{"formula": "cubic diamond (C)", "case": "substitutional Y dopant (Y_C), most stable configuration of each charge state", "xc": "HSE06", "remark": "the spin is unsure", "ΔEf (q = +1, EF = E_VBM) at a hydrostatic volume change ΔV/V0 = -1.5% [meV]": 738, "ΔEf (q = +1, EF = E_VBM) at a hydrostatic volume change ΔV/V0 = +1.5% [meV]": -723, "ΔEf at -2% biaxial strain in the (001) plane, lowest-energy defect orientation, q = +1, EF = E_VBM [meV]": 1798, "ΔEf at +2% biaxial strain in the (001) plane, lowest-energy defect orientation, q = +1, EF = E_VBM [meV]": -1503, "formation energy at -1% strain under [110] uniaxial stress relative to the unstrained crystal, charge state +1, energetically most favourable orientation, Fermi level at the valence band maximum [meV]": 314, "formation energy at +1% strain under [110] uniaxial stress relative to the unstrained crystal, charge state +1, energetically most favourable orientation, Fermi level at the valence band maximum [meV]": -523}
{"formula": "amorphous Al2O3 film surface with an areal OH density of 7.2/nm²", "case": "reaction [C2H5O]* + Mo(PhEt)2 → [C2H5O]Mo(PhEt)* + PhEt (Mo(PhEt)2 = bis(ethylbenzene)molybdenum) at a full inhibitor layer of ethanol (bound by EtOH + OH* → C2H5O* + H2O; 5.4 per nm²), less one molecule per cell,, supercell area 1.11 nm², p_gas = 10 Pa", "xc": "transition-state theory on r2SCAN+rVV10", "remark": "not checked against measurements; from a constrained structure, not a true saddle; one patch of a glass that a learned potential made; the slab has a lower form; the top may be a constrained point on the way into the layer; with estimated vibrations", "log10 of the reaction probability at 250 °C": -27.1}
{"formula": "Ge", "case": "interstitial Cl (Cl_i) diffusion, path: the lowest for long-range travel, charge +1", "xc": "r²SCAN", "remark": "a rival form or path lies close; this method missed its lab check", "migration barrier at a hydrostatic volumetric strain of -1.5% [eV]": 1.700, "migration barrier at a hydrostatic volumetric strain of +1.5% [eV]": 1.653, "migration energy at -2% biaxial strain in the (001) plane for the most favorable orientation [eV]": 1.614, "migration energy at +2% biaxial strain in the (001) plane for the most favorable orientation [eV]": 1.577, "lowest migration barrier over all orientations with uniaxial stress along [110] giving -1% strain [eV]": 1.706, "lowest migration barrier over all orientations with uniaxial stress along [110] giving +1% strain [eV]": 1.682}
{"formula": "substitutional Mo at a site 4.6 Å below the Ta(110) surface", "xc": "r2SCAN+rVV10 on rescaled rev-vdW-DF2 geometries", "remark": "the same calculation in rev-vdW-DF2 missed its lab check on pure metals", "Mo_Ta defect formation energy with chemical potentials from solid Mo and solid Ta [eV]": -0.40}
{"formula": "wurtzite ZnO co-doped with Li (25% of cation sites) and In (25% of cation sites)", "case": "unstressed, disorder represented by a single Zn24Li12In12O48 quasirandom cell", "xc": "HSE06", "remark": "not checked against measurements", "unit-cell parameter a [angstrom]": 3.328, "c [angstrom]": 5.155}
{"formula": "the aqueous cleavage of the Ge-O bond of Ge(OH)2F-OSiH3 (a cluster model of SiGe's oxide) by HF with H3O⁺", "case": "3 further explicit waters, etchant at 1 mol/L, its parts already together, associative path", "xc": "LC-ωPBE-D3(BJ)/SMD//B3LYP-D4", "remark": "this method missed its lab check", "ΔG(separated reactants → reactant complex) at 25 °C [kJ/mol]": 31.5, "Gibbs free energy of the first intermediate (adduct) relative to the separated reactants at 25 °C [kJ/mol]": 22.8, "ΔG of the second intermediate vs. separated reactants (adduct, 25 °C) [kJ/mol]": 4.1, "free energy of the third transition state (Ge–O bond forming, hydrogen transfer) with respect to the isolated reactants at 25 °C [kJ/mol]": 38.3, "G(INT3, adduct) − G(separated reactants) at 25 °C [kJ/mol]": 3.5, "Gibbs free energy of the fourth transition state (2 H transfers) relative to the separated reactants at 25 °C [kJ/mol]": 18.1}
{"formula": "an isolated pair of neutral Zr and Nb atoms", "case": "lowest electronic state found, relative to the separate atoms", "xc": "scalar-relativistic r2SCAN", "remark": "not checked against measurements; r2SCAN's free Zr atom has a configuration that isn't the lowest in CCSD(T)", "pair potential V(r) at r = 1.6 Å [eV]": 6.163, "pair potential V(r) at r = 1.8 Å [eV]": -0.857, "pair potential V(r) at r = 2 Å [eV]": -2.821}
{"formula": "Ni", "sg": "Fm-3m", "case": "solute Au on the (111) surface, unreconstructed, with the A step (close-packed, with a square microfacet), on the vicinal (557) surface with terraces 12.0 Å wide, one Au per 7.3 Å of step, with Au attached to the step as an adatom", "xc": "RPBE on rescaled PBEsol geometries", "magnetic moment on the Au atom [μ_B]": 0.0}
{"formula": "bare (101) surface of anatase TiO2", "case": "ordered monolayer of the thiol C12H26S (R-SH → RS* + H*, R = dodecyl, H* on a surface anion), packing density 5.17 molecules/nm², 2 per supercell", "xc": "BEEF-vdW on rev-vdW-DF2 geometries", "remark": "this kind of calculation missed its lab check; such changes were mostly too negative; protons moved, so the layer isn't quite the equation's product", "ΔΦ (vacuum level shift, no band bending) [eV]": -1.25}
{"formula": "hydroxylated monoclinic HfO2(-111), with 2.3 terminal OH and 2.3 bridging OH per nm²", "case": "C atom (bonded to 4 C) of intact adsorbed tBuCOOH, coverage 0.76 per nm²", "xc": "r2SCAN ΔSCF on r2SCAN+rVV10 geometries", "remark": "its lab check passed, but had no case like this; at best metastable, as a reacted form is lower", "carbon 1s ionisation energy referred to the adsorbate-free surface's vacuum level after calibration against a single measured line [eV]": 290.72}
{"formula": "adsorbate-free Si(100) with buckled Si-Si dimers in a p(2×2) arrangement", "case": "C atom (bonded to 3 H and Si; one of 3 alike) of intact adsorbed SiMe3(NMe2), at a coverage of 0.85/nm²", "xc": "r2SCAN+rVV10", "C-H bond distance [angstrom]": 1.09, "C-Si bond distance [angstrom]": 1.86, "height relative to the topmost heavy atom of the surface before adsorption [angstrom]": 2.8}
{"formula": "short-circuited Zr/wz-Al0.75Sc0.25N/Zr heterostructure with all layers (0001)-oriented", "case": "8 cation planes across the film, ordered cation sublattice with zigzag chains of the minority species, film's in-plane lattice imposed on hcp Zr, no domain walls", "xc": "PBEsol with a finer k-mesh on r2SCAN+rVV10 geometries", "remark": "the same calculation in r2SCAN+rVV10 missed its lab check; an interface reacted; includes any change in the interface's bonding", "switching-induced shift of the electron injection barrier (P away from minus toward the electrode) [eV]": -0.82}
{"formula": "amorphous InGaZnO4", "case": "In atom (bonded to 5 O; 2.79 Å from the defect) at interstitial H (charge +1; as a hydroxyl; nearest metals Ga at 2.3 Å, In at 2.7 Å, In at 2.8 Å, Ga at 2.8 Å and In at 3.0 Å)", "xc": "r²SCAN", "remark": "not checked against measurements; a learned potential made the glass; without the cell's charged background, about 0.2 eV higher per unit of positive charge; with the core hole its sign may differ", "ΔEB(In 1s, initial state) with respect to the pristine-film In average [eV]": 0.40, "defect-induced initial-state shift in the In 1s binding energy of the same atom [eV]": 0.14}
{"formula": "Ga-Zn-O in the amorphous phase (Ga:Zn at. ratio 1:5)", "case": "Zn atom (with a share of the trapped electrons; neighbours O at 1.94, 2.00 and 2.16 Å; nearest metal Zn at 2.54 Å; 3.7 Å from the defect) at interstitial H (charge -1; as a hydroxyl; nearest metals Zn at 2.4 Å, Zn at 2.4 Å, Zn at 2.6 Å, Zn at 2.6 Å and Zn at 3.3 Å)", "xc": "r²SCAN", "remark": "such values missed their lab check; a learned potential made the glass; it may ionize in a larger cell; metals trap two of the electrons, and in HSE06 such forms are almost never as stable as charge +1; includes a lasting rearrangement of the glass", "C_Q(⁶⁷Zn) [MHz]": 18.5, "EFG asymmetry parameter η": 0.87}
{"formula": "AlNi", "sg": "Pm-3m", "case": "(2 1 0) surface plane, outer planes as cut: Ni/Al/Ni/Al at depths of 0.0/0.6/1.3/1.9 Å", "measured": "AlNi (Pm-3m): work function 4.8 eV (single crystal, (110) face)", "xc": "RPBE//rev-vdW-DF2", "remark": "not checked against measurements", "vacuum work function [eV]": 4.41}
{"formula": "V_O with 2 added F near the a-Al2O3/a-InGaZnO4 interface", "case": "a-Al2O3 side of interface 1, d = 2.0 Å", "xc": "r²SCAN", "remark": "one site in one model; a lower structure may be missing; not checked against measurements", "passivation energy with respect to molecular F2 for EF at midgap of amorphous InGaZnO4 (exothermic < 0) [eV]": -6.68, "energy of the passivation reaction with 2 HF that releases H2 (negative = exothermic), EF at midgap of amorphous InGaZnO4 [eV]": -1.04}
{"formula": "clean TiN(100)", "case": "reaction Ru(tmm)(CO)3 → Ru(tmm)(CO)2* + CO* (Ru(tmm)(CO)3 = tricarbonyl(trimethylenemethane)ruthenium) at a full inhibitor layer of butylphosphonic acid (bound by BuPO3H2 → PC4H10O3* + ½ H2; 5.6 per nm²), less one molecule per cell,, cell footprint 1.78 nm²", "xc": "optB88-vdW//r2SCAN+rVV10", "remark": "not checked against measurements; from a constrained structure, not a true saddle", "ΔETS (vs. separated reactants) [eV]": 3.33, "activation barrier from the adsorbed state [eV]": 4.03, "TS energy on the inhibited surface relative to that on the uninhibited surface, each at its best site [eV]": 3.91}
{"formula": "cyclo[C(C(CH2)(CH3))CHCHC(CH3)CHCH] adsorbed on Ru(0001)", "xc": "RPBE//rev-vdW-DF2", "remark": "the same calculation in rev-vdW-DF2 missed its lab check", "Ead (negative = bound) [eV]": -1.13, "reaction energy of formation from gaseous CH4 and gaseous H2 [eV]": 10.12}
{"formula": "cyclo[C(CH2)CHCHCHCH]* → cyclo[C(CH)CHCHCHCH]* + H* on Ir(111)", "xc": "rev-vdW-DF2", "C-H separation at the saddle point for the dissociating bond [angstrom]": 1.51, "absolute value of the transition-state imaginary frequency, frozen slab [cm-1]": 837, "transition-state net Bader charge of the adsorbate [e]": -0.23, "ZPE correction to the forward barrier [eV]": -0.16}
{"formula": "polar o-Hf0.5Zr0.5O2 with 6.25% of the cations replaced by Ce", "case": "film constrained in plane to the (001) net of the polar phase, biaxially strained by -1%, own lowest-energy orientation, alloy modeled by one Hf15Zr15Ce2O64 SQS", "xc": "r2SCAN+rVV10", "remark": "not checked against measurements", "theoretical energy band gap (counting any defect levels) [eV]": 2.43}
{"formula": "F transfer to the surface (TiF3* → TiF2* + F*) on the Si-terminated C54-TiSi2(111) slab with a preadsorbed Si adlayer of 8.8 atoms nm⁻²", "case": "1.36 nm² of surface per periodic cell", "xc": "rev-vdW-DF2", "remark": "this method puts whole depositions too far uphill", "surface reaction energy ΔE, each adsorbate in its own cell [eV]": -0.12}
{"formula": "SiGe:N (F-43m, N_N = 3.7×10²⁰ cm⁻³, 1.56% of Ge sites)", "case": "chemically ordered alloy, ordered neutral dopants, lattice constants fixed at pristine r2SCAN values, dopant site symmetry 3m, SOC neglected", "xc": "r²SCAN", "remark": "not checked against measurements; the conduction band edge is ill-defined", "doping-induced shift of the lowest level of the split conduction band edge (minority spin) [eV]": -0.162, "minority-spin CB edge spectral weight in the lowest split component [%]": 33, "doping-induced shift of the second-lowest level of the split conduction band edge (minority spin) [eV]": 0.066, "spectral weight of the next-to-lowest minority-spin level formed by the splitting of the bottom of the conduction band [%]": 43, "shift on doping of the third-lowest level into which the conduction band edge splits (minority spin) [eV]": 0.144, "spectral weight of the third-lowest level into which the conduction band edge splits (minority spin) [%]": 21}
{"formula": "the reaction N2H4* → 2 NH2* on W(110)", "xc": "optB88-vdW//rev-vdW-DF2", "remark": "not checked against measurements", "surface reaction energy ΔE, each adsorbate in its own cell [eV]": -2.80}
{"formula": "thermal ALD of TiAl on Al-terminated γ-TiAl(110) from TiF4, then Al(C2H5)3", "case": "doses: 10 Pa for 2 s then 100 Pa for 10 s, with 5 s purges", "xc": "a mean-field microkinetic model on optB88-vdW//rev-vdW-DF2 (worse than guessing on published processes)", "remark": "this model missed its lab check; saturation is unsure, as dense layers rebuild the surface; growth, off the film's composition, with solid TiC favoured; the amount may depend on the film's assumed reach; the co-reactant alone keeps depositing its own metal; the outcome rests on a by-product's vapour pressure, which is very unsure", "net Al growth per cycle at 300 °C [atoms/nm²]": 14, "net Ti growth per cycle at 300 °C [atoms/nm²]": 4.9}
{"formula": "isolated neutral Be–Be atom pair", "case": "lowest-energy electronic state found", "xc": "scalar-relativistic r2SCAN", "highest occupied molecular orbital energy at a separation of 0.6 Å [eV]": -6.36, "highest occupied molecular orbital energy at a separation of 0.7 Å [eV]": -6.13, "highest occupied molecular orbital energy at a separation of 0.8 Å [eV]": -5.95, "highest occupied molecular orbital energy at a separation of 0.9 Å [eV]": -5.84, "highest occupied molecular orbital energy at a separation of 1 Å [eV]": -5.79, "highest occupied molecular orbital energy at a separation of 1.1 Å [eV]": -5.60}
{"formula": "TiO2 in the rutile structure with Al on 4 of the Ti sites and vacancies on 2 of the O sites in 12 formula units", "case": "one quasi-random cell, stress-free, space group Pm, the ideal rutile cell's axes a ≤ b, single domain at 0 K and fixed strain", "xc": "PBEsol", "remark": "the same calculation in r2SCAN+rVV10 missed its lab check; undoped rutile TiO2 comes out much too soft", "average static dielectric constant": 42.0, "static dielectric constant along a": 44.6, "static dielectric tensor component εbb": 44.6, "c-axis static dielectric constant": 36.8}
{"formula": "2H-WSe2 (P63/mmc) with P on 6.25% of the Se sites (2.0×10²¹ cm⁻³)", "case": "bulk layered crystal, periodic array of neutral dopants, at the undoped r2SCAN+rVV10 lattice, no spin-orbit coupling", "xc": "LAK on r2SCAN+rVV10 geometries", "remark": "not checked against measurements", "free holes per dopant": 1}
{"formula": "F_Ni in NiSi2(111) (Si-terminated, site depth 3.8 Å)", "case": "optimized geometry has F off its nominal site", "xc": "rev-vdW-DF2", "perpendicular height of fluorine measured from the outermost atoms of the clean surface [angstrom]": -2.73, "F displacement from the ideal lattice site [angstrom]": 1.24, "F–Si nearest-neighbour distance [angstrom]": 1.79, "q_Bader(F) [e]": -0.97, "maximum host-atom displacement [angstrom]": 0.52}
{"formula": "amorphous In-Zn oxide (In:Zn = 1:5)", "case": "Zn atom (bonded to 4 O; 3.92 Å from the defect) at an O vacancy (charge +2; the missing O was bonded to 4 Zn; nearest metals Zn at 2.1 Å, Zn at 2.5 Å, Zn at 2.6 Å, Zn at 2.7 Å and Zn at 3.7 Å)", "xc": "HSE06 on r2SCAN geometries", "remark": "such values missed their lab check; a learned potential made the glass; includes a lasting rearrangement of the glass", "C_Q(⁶⁷Zn) [MHz]": -20.8}
{"formula": "rhombohedral Sb2Te3", "sg": "R-3m", "case": "B at an interstitial site (B_i), growth conditions chosen to minimise the dopant's formation energy, B chemical potential 0 eV referenced to the element", "xc": "r2SCAN+rVV10 with HSE06 band edges", "remark": "an unsure finite-size correction; not converged with the cell's size; a lower state may be missing; not checked against measurements", "formation energy at the VBM for charge state -1 [eV]": 2.88}
{"formula": "Hf + Re system (two neutral atoms in free space)", "case": "lowest electronic state found, positive when Re carries the partial positive charge", "xc": "scalar-relativistic r2SCAN", "dipole moment at R = 0.45 Å [D]": 0.34, "dipole moment at R = 0.5 Å [D]": -0.68, "dipole moment at R = 0.6 Å [D]": -2.26, "dipole moment at R = 0.7 Å [D]": -5.15, "dipole moment at R = 0.8 Å [D]": -3.02, "dipole moment at R = 0.9 Å [D]": -2.43}
{"formula": "InAs", "sg": "F-43m", "case": "substitutional Y on the In site at the (111) intrinsic stacking fault, net charge 0 e", "xc": "r2SCAN (VASP)", "relaxation volume far from the fault [Å^3]": 10.3}